Computed values

formula, space group, system, functional, remark, result, measured
1T-SnSe2, P-3m1, +2% [1-100] uniaxial strain, PBE+D3(BJ), without LO-TO splitting, highest optical phonon frequency at Γ 235 cm-1, -
K1 La1 O6 Zr2, Pmma, -, HSE06@PBE, -, calculated smallest direct gap 5.343 eV, -
La1 O6 Sc2 Y1, Pm, under an applied pressure of 1.5 GPa, PBE, -, lattice constant a 6.111 Å; b-axis lattice constant 3.631 Å; lattice parameter c 6.189 Å; volumetric mass density 5.016 g/cm^3; mean NN distance 2.126 Å; shortest Sc–neighbor distance in the first coordination shell 1.947 Å, -
Al1 As2 Ga1, Pm, -, r2SCAN, doubtful: it includes the strain energy of another functional's geometry, ΔH_f -0.53 eV atom⁻¹, -
Ba2 S4 Zr1, I4/mmm, -, HSE06@PBE, -, calculated band gap E_g 1.63 eV, -
Al1 As5 Ga4, I-4, "biaxial ε_∥ = -1.6%, (001) plane", GFN1-xTB (tight binding), -, volume per atom 23.2 Å^3/atom, -
Ge1 Se4 Sn1, P21/c, +1.6% [010] uniaxial strain, PBEsol, -, volume per atom 25.9 Å^3/atom, -
Ga5 In3 Se8, -, "2D sheet, both in-plane lattice constants changed by -1%", PBE, -, electron affinity 4.12 eV, -
Al1 Cu1 Ru1, Fmmm, +2.4% [001] uniaxial strain, PBEsol, -, largest Ru–ligand distance in the first coordination shell 2.901 Å; ⟨ε_⊥⟩ -0.741 %, -
O5 Ti1 W1, Amm2, "biaxial ε_∥ = +3.6%, (001) plane", PBEsol, -, volume per atom 13.6 Å^3/atom, -
InScAl2Se6, Cm, -, r2SCAN, -, effective mass of electrons 0.26 m_0, -
O4 Ti1 W1, Cmmm, +1.6% [010] uniaxial strain, CHGNet 0.3.0 (machine-learned potential), doubtful: it relaxed to a cell whose proportions differ from the given one's by over 8%, volume per atom 11.7 Å^3/atom, -
O4 Si1 Ti1, P2, -, AM05, -, effective mass of electrons 1.75 m_0, -
Re1 S2 Se2 W1, R3m, -, PBE+D3(BJ), -, ΔH_f -0.49 eV atom⁻¹, -
Mg1 O2 Zn1, P3m1, -, GW (G0W0 from PBE), -, calculated smallest direct gap 3.709 eV, "Mg1 O2 Zn1 (alloy, P63mc): band gap = 4.5 eV (film)"
Ge1 Sn1, R-3m, -, PET-OMAD-S (machine-learned potential), -, ΔH_f 0.10 eV atom⁻¹, -
Pt2 S2 Se1 Te1, P3m1, -, r2SCAN, -, N(E) within ~0.2 eV of E_F 0.585 states/eV per atom, -
O15 Pb5 Ti2 Zr3, R3m, "biaxial ε_∥ = -1.2%, (0001) plane", PBE, doubtful, effective mass of electrons 2.24 m_0, -
Ca1 Cl4 Zn1, P2/m, -, PBE+D3(BJ), -, volume per atom 24.3 Å^3/atom, -
Al2 N1 P1, R3m, "under uniaxial strain of +1.6% in the [1-100] direction, other dimensions fixed", r2SCAN, -, lowest Γ-point phonon frequency excluding acoustic modes (imaginary reported as negative) 162.1 cm-1, -
Cd1 Mg1 S4 Zn2, P3m1, -, MACE-MPA-0 (machine-learned potential), -, VRH shear modulus G 23.13 GPa; E_VRH 61.44 GPa; single-crystal elastic constant C11 91.14 GPa; single-crystal elastic constant C12 45.72 GPa; single-crystal elastic constant C13 38.29 GPa; single-crystal elastic constant C33 111.1 GPa, -
Ge2 O6 Ti1 Zr1, Amm2, -, PBE, -, volumetric mass density 4.569 g/cm^3; mean NN distance 1.942 Å; lattice constant a 3.883 Å; b-axis lattice constant 7.861 Å; lattice parameter c 9.058 Å; average Ge-site bond length (8 nearest neighbors) 2.606 Å, -
Ag1 Al2 Ni1, R3m, -, PBE, -, N(E) within ~0.2 eV of E_F 0.496 states/eV per atom; average Fermi velocity 5.272 10⁵ m/s; direction-averaged Drude plasma frequency 6.161 eV; Drude ħω_p (ab-plane component) 6.047 eV; Drude ħω_p (c-axis component) 6.383 eV; ⟨ρλ⟩ (orientational average) 9.505 10⁻¹⁶ Ω m², -
N3 Nb1 Ti2, C2/m, "C2/m site ordering, fraction of unlike pairs = 50%", r2SCAN, -, ΔH_f -1.67 eV atom⁻¹, -